Computed values

crystal; space group; case; method; theoretical energy gap [eV]; experiment
ordered In0.75Al0.25Sb0.25P0.5As0.25; Ima2; (001) biaxial strain, ε = -2%; TASK; 1.01; -
C8H20Cl4Se2Sn; P21/c; -; HSE06+D3(BJ); 3.70; -
Be8CoIrAl2; P-4m2; at 6 gigapascals; sX-LDA; 0.18; -
Sr2AlNbO6; P4/mmm; ordered, space group P4/mmm, 67% unlike pairs; r²SCANh; 3.52; -
Hf5Ni3; P4/mmm; -; rev-vdW-DF2; 0.00; -
CoSe2; C2/m; at 3 gigapascals; hybrid DFT (HSE06); 0.00; CoSe2 (phase not stated) at ambient pressure: band gap 0 eV (a metal, no gap)
NaCl-type HgO; -; at 12 gigapascals; HSE12s; 0.00; HgO (Pnma) at ambient pressure: band gap 2.19 eV (powder, photoconductivity)
vacancy-ordered double perovskite Cs2SnCl6; Fm-3m; -; DFT (r2SCAN); 3.20; band gap 3.9 eV (vacancy-ordered double perovskite)
Na2MgSnSSe3; Cm; -; DFT-PBEsol; 0.95; -
Mn4Al3; I4/mmm; -; PBEsol+DMFT; 0.00; -
TaMn2In; P4/mmm; -; DFT (r2SCAN); 0.00; -
V2WSi6; C222; +2% axial strain along [001] at fixed cross-section; hybrid DFT (HSE06); 0.00; -
Cu2GeS3; Cm; Cm order; hybrid DFT (HSE06); 0.00; Cu2GeS3 (Cc): band gap 1.65 eV (powder, 295 K, quantum-efficiency edge)
Tm3PbB; Pm-3m; -; PBEsol+U+SOC; 0.00; -
GaAl2Sb3; P63mc; -; hybrid DFT (HSE06); 1.10; -
Tl2PbGe2Te4; C2/m; cell parameters taken from Cs2PbGe2Te4; DFT (r2SCAN); 0.66; -
Ca3In2O6; I4/mmm; -; vdW-DF3-opt1; 1.00; -
VCuAl; P4/nmm; (100) biaxial strain, ε = -1.5%; hybrid DFT (HSE06); 0.00; -
ZrNbAl6; Amm2; -; hybrid DFT (HSE06); 0.00; -
Rb2NaTa3O9; P-3m1; cell parameters taken from K2NaTa3O9; DD-PBE0; 3.65; -
La2ScNi9; R-3m; cell parameters taken from La2YNi9; DFT-PBEsol; 0.00; -
Rh4NiCu5; P3m1; cell parameters taken from Co4NiCu5; DFT-PBEsol; 0.00; -
Cs3SbO4; Imm2; -; mBJ; 4.97; -
Pb3P2Se6; P-3; +1% uniaxial strain along [1-100]; hybrid DFT (HSE06); 1.29; -
Ga3Al4BN8; P3m1; -; hybrid DFT (HSE06); 4.16; -
Ti3PtS8; P-3m1; -; vdW-DF2; 0.28; -
Be2Si; Fm-3m; -; DFT (LDA); 0.00; -
thiourea (CH4N2S); Pnma; at 6 gigapascals; DD-r²SCANH; 5.15; -
Hg5MgS3Se3; P3m1; -; DFT (r2SCAN); 0.00; -
VSb3Te8; R-3m; -; sX-LDA; 0.00; -
ScInAl2O6; P-3m1; -; PBE0; 5.37; -
Cu2HPSe4; P1; -; GW (G0W0 from r²SCAN); 1.04; -